Simulation summary

When W2Mo2NbCrC6 (space group Cm, no. 8) (-1.2% (001) biaxial strain) is calculated with optB88-vdW, the density of electronic states g(E) within roughly 0.4 eV on either side of the Fermi level is 0.361 states/eV per atom. When Zr4PtCu (space group I422) (-2% biaxial strain in the (100) plane) is calculated with HSE06, the density of electronic states g(E) within roughly 0.2 eV on either side of the Fermi level is 0.719 states/eV per atom. We ran vdW-DF-cx on W2VSe4Te2 (space group P3m1, no. 156) (-3% (0001) biaxial strain) and found that its density of electronic states g(E) within roughly 0.2 eV on either side of the Fermi level is 0.284 states/eV per atom, its spin polarization ratio near the Fermi energy is -30.75 % and its maximum spin magnetic moment on a single atom is 0.697 μB. When Mg2PtPd3 (space group Cmmm, no. 65) (+2.25% (001) biaxial strain) is calculated with r2SCAN, the a is 4.106 angstrom, the lattice constant b is 12.49 angstrom, the cell parameter along the c axis is 3.643 angstrom, the density is 10.01 g/cm3, the mean distance to the closest neighbouring atom is 2.710 angstrom and the smallest first-neighbour distance of palladium is 2.673 angstrom. We ran revTPSS on MgPb3S2SeTe (space group I4mm, no. 107) (remark: doubtful: it includes the strain energy of another functional's geometry) and found that its heat of formation is -0.6 eV per atom. We ran HSE06+D3 on delta-GaSe (space group P63mc, no. 186) (uniaxial strain ε = -2.4% along [1-100]) and found that its calculated minimum direct band gap is 2.167 eV, its E(ε) − E(0) is 4.025 meV atom⁻¹ and its uniaxial stress (tension positive) is -2.261 GPa. Experimentally, GaSe (P63mc) has a band gap of 3.5 eV (film, 1 layer, 77 K, scanning tunnelling spectroscopy). When CdHgSTe (space group P3m1) (+1.5% biaxial strain in the (11-20) plane) is calculated with LDA, the cell volume per atom is 29 Å3/atom. When Mg3Zr2TaZn3Sn3 (space group P-1) (P-1 order with 56% unlike pairs) is calculated with r2SCAN, the density of electronic states g(E) within roughly 0.4 eV on either side of the Fermi level is 0.415 states/eV per atom and the energy relative to the P-1 ordering with 67% unlike pairs is -2.180 meV atom⁻¹. When Ir4Zn3Si (space group I4/mmm, no. 139) is calculated with PET-MAD-S 1.6 (machine-learned potential), the incompressibility is 225 GPa. We ran AK13 on In3Al2Ga2Sb2As5 (space group Cm, no. 8) and found that its hole effective mass mh* harmonically averaged over directions is 0.181 m_0. When B6AlSb6As (space group R3m, no. 160) (under an applied pressure of 2 GPa) is calculated with r2SCAN, the density of electronic states g(E) within roughly 0.4 eV on either side of the Fermi level is 0.101 states/eV per atom. When BaAu2Al2 (space group P4/nmm, no. 129) is calculated with r2SCAN, the density of electronic states g(E) within roughly 0.2 eV on either side of the Fermi level is 0.575 states/eV per atom. When B-Ta2O5 (space group C2/c, no. 15) (uniaxial strain ε = +2.25% along [100]) is calculated with HSE06, the cell volume per atom is 12 Å3/atom. Experimentally, unstrained Ta2O5 (Pmmm) has a volume of 12.73 Å³/atom (diffraction). We ran PET-OMat-S (machine-learned potential) on Mn2Mo3Pt2Ni3 (space group P4/mmm, no. 123) (constrained to the Mn2Fe3Pt2Ni3 lattice) and found that its incompressibility is 234 GPa. We ran optPBE-vdW on AsS2 (space group C2/m, no. 12) and found that its hole effective mass mh* harmonically averaged over directions is 0.448 m_0. When K2Cd2STeSe (space group Cm, no. 8) (+0.75% (001) biaxial strain) is calculated with r2SCAN, the cell volume per atom is 32 Å3/atom. When RbZn2Cl5 (space group C2, no. 5) is calculated with PBEsol, the lowest Γ-point phonon frequency excluding acoustic modes (imaginary reported as negative) is 17.60 cm^-1, the orientationally averaged electronic relative permittivity εr,∞ is 2.841 and the polarization-averaged long-wavelength refractive index is 1.685. We ran r2SCAN on UCoGa5 (space group P4/mmm) (+1% uniaxial strain along [001]) and found that its a is 4.191 angstrom, its cell parameter along the c axis is 6.694 angstrom, its density is 9.119 g/cm3, its mean distance to the closest neighbouring atom is 2.595 angstrom, its smallest first-neighbour distance of cobalt is 2.457 angstrom and its distance from Co to its farthest first-shell neighbor is 2.457 angstrom. As measured, unstrained UCoGa5 (HoCoGa5 type, P4/mmm) has a = 4.236, c = 6.728 Å (diffraction). As measured, unstrained UCoGa5 (HoGa5Co type, P4/mmm) has a density of 8.88 g/cm³ (single crystal, X-ray density, X-ray diffraction). We ran PBEsol on TaAu (space group P4/mmm, no. 123) and found that its incompressibility is 218 GPa. When TaMo2Se2Te4 (space group P3m1, no. 156) is calculated with HSE06, the density of electronic states g(E) within roughly 0.2 eV on either side of the Fermi level is 0.299 states/eV per atom. When LiAgSc2Se4 (space group I-4, no. 82) is calculated with r2SCAN, the incompressibility is 40 GPa. We ran PBEsol on Ti3NbC2N2 (space group R3m, no. 160) and found that its calculated band gap Eg is 0.0 eV. We ran HISS on FePdSe4 (space group R-3, no. 148) and found that its calculated band gap Eg is 0.0 eV. We ran PBEsol on Mg2GdAu (space group I4/mmm, no. 139) and found that its density of electronic states g(E) within roughly 0.4 eV on either side of the Fermi level is 1.274 states/eV per atom, its maximum spin magnetic moment on a single atom is 6.888 μB, its GH is 28.41 GPa, its isotropic Young's modulus in the Voigt–Reuss–Hill (VRH) scheme is 74.45 GPa, its maximum zone-centre phonon frequency ω_max of the modelled cell is 265.5 cm^-1 and its Voigt-Reuss-Hill Poisson ratio ν_VRH is 0.310.